We ran HSE06 on K$_6$O$_2$Se [P$\bar{3}$1m] and found that its theoretical smallest direct gap is 1.935 eV.

When AlGa$_3$P$_2$Sb$_2$ [P3m1] (on the lattice of Ga3AlP2As2) is calculated with N12-SX, the theoretical smallest direct gap is 0.548 eV.

When MgZn2SeTe2 [P3m1] (+3.6% uniaxial strain along [0001]) is calculated with HSE06, the theoretical smallest direct gap is 1.385 eV.

When ringwoodite (Mg$_2$O$_4$Si) (+3% biaxial strain in the (110) plane, other dimensions held) is calculated with HSE06, the theoretical smallest direct gap is 6.246 eV. As measured, unstrained Mg2O4Si (forsterite, Pnma) has a band gap of 8.8 eV (298 K, approximate value).

When AlAs$_4$In$_4$P [R3m] is calculated with HSE06, the theoretical smallest direct gap is 0.940 eV.

When H$_6$IrLiPb [F$\bar{4}$3m] is calculated with HSE06, the theoretical smallest direct gap is 2.781 eV.

We ran HISS+SOC on Co$_2$MoSi$_3$ [P$\bar{4}$m2] (remark: doubtful) and found that its theoretical smallest direct gap is 0.764 eV.

When GaAl4N5 [Immm] (at 3 GPa) is calculated with r2SCAN, the theoretical smallest direct gap is 4.254 eV.

When Ag$_3$O$_4$P [P$\bar{3}$m1] is calculated with HISS+SOC, the theoretical smallest direct gap is 2.800 eV.

When MgSiO3 [Ibam] is calculated with GW (G₀W₀@r2SCAN), the theoretical smallest direct gap is 7.825 eV. When MgSiO3 (enstatite, Pbca) is measured, the band gap is 8.8 eV (300 K, normal-incidence specular reflectance).

When O$_2$SeY$_2$ [P$\bar{3}$m1] (-2% uniaxial strain along [11-20]) is calculated with HSE06, the theoretical smallest direct gap is 3.323 eV.

When HfO$_4$Zr [I$\bar{4}$m2] (-0.75% biaxial strain in the (001) plane) is calculated with DD-r2SCANH, the theoretical smallest direct gap is 7.029 eV.

We ran optB86b-vdW on BaNbNO2 [P4mm] and found that its theoretical smallest direct gap is 1.810 eV.

When K$_2$O$_2$Zn [I4/mmm] is calculated with r2SCAN, the theoretical smallest direct gap is 2.456 eV.

When AlB$_3$N$_4$ [P$\bar{4}$3m] is calculated with HSE06, the theoretical smallest direct gap is 5.039 eV.

When InAl3As2Sb2 [R3m] (+3% biaxial strain in the (0001) plane) is calculated with AM05, the theoretical smallest direct gap is 0.337 eV.

We ran HSE06 on AlBiGaP [Pmm2] (on the lattice of GaAlPSb) and found that its theoretical smallest direct gap is 0.493 eV.

When BeCs$_4$Sb$_2$ [R$\bar{3}$m] is calculated with r2SCAN0, the theoretical smallest direct gap is 2.572 eV.

When Ba$_2$F$_6$Pb [Immm] (+1.6% biaxial strain in the (010) plane) is calculated with HSE06, the theoretical smallest direct gap is 6.704 eV, the energy relative to the unstrained cell is 3.068 meV/atom and the mean in-plane stress, positive in tension is 1.595 GPa.

When Cd$_6$S$_3$SeTe$_2$ [C2] (+1.2% shear strain between [100] and [010]) is calculated with revTPSS, the theoretical smallest direct gap is 0.686 eV.

We ran HISS+SOC on Ca4CdSrTe6 [C2/m, no. 12] and found that its theoretical smallest direct gap is 2.255 eV and its hole mass (harmonic mean over directions) is 0.352 m_e.

When Ge$_2$Si$_2$Sn [R3m] is calculated with HSE06, the theoretical smallest direct gap is 0.508 eV.

We ran r2SCAN on CsInO$_8$W$_2$ [P$\bar{3}$m1] (-1% biaxial strain in the (10-10) plane) and found that its theoretical smallest direct gap is 5.247 eV.

When NaLiTa2S4 [P-3m1] is calculated with TPSS, the theoretical smallest direct gap is 1.538 eV.

We ran HSE06 on Ag$_2$HgTe$_4$Zr [I$\bar{4}$2m] and found that its theoretical smallest direct gap is 1.143 eV.

We ran GLLB-SC on hexagonal CdS (+2% uniaxial strain along [11-20]) and found that its theoretical smallest direct gap is 2.337 eV. Measurements on unstrained CdS (P63mc) find a band gap of 2.42 eV (bulk).

When F$_6$InSb [R$\bar{3}$] (on the lattice of SbRhF6) is calculated with GW (G₀W₀@r2SCAN), the theoretical smallest direct gap is 5.917 eV.

When O$_4$SnW [P2$_1$3] is calculated with ωB97X, the theoretical smallest direct gap is 9.554 eV. Experimentally, it has an optical gap of 2.91 eV (β, powder, microcubes).

When wurtzite-derived Mg$_2$N$_3$P is calculated with HSE06, the theoretical smallest direct gap is 5.827 eV.

We ran PBEsol on Cd$_2$Mg$_2$S$_5$Zn [I$\bar{4}$m2] and found that its theoretical smallest direct gap is 1.866 eV.

When rhombohedral LaAlO3 [R-3c] (+0.8% biaxial strain in the (10-10) plane) is calculated with B3LYP, the theoretical smallest direct gap is 5.748 eV. Measurements on unstrained LaAlO3 (R-3c) find a band gap of 5.6 eV (single crystal, optical measurement).

When Al$_4$GaInSb$_6$ [P3m1] is calculated with GW (G₀W₀@r2SCAN), the theoretical smallest direct gap is 0.978 eV.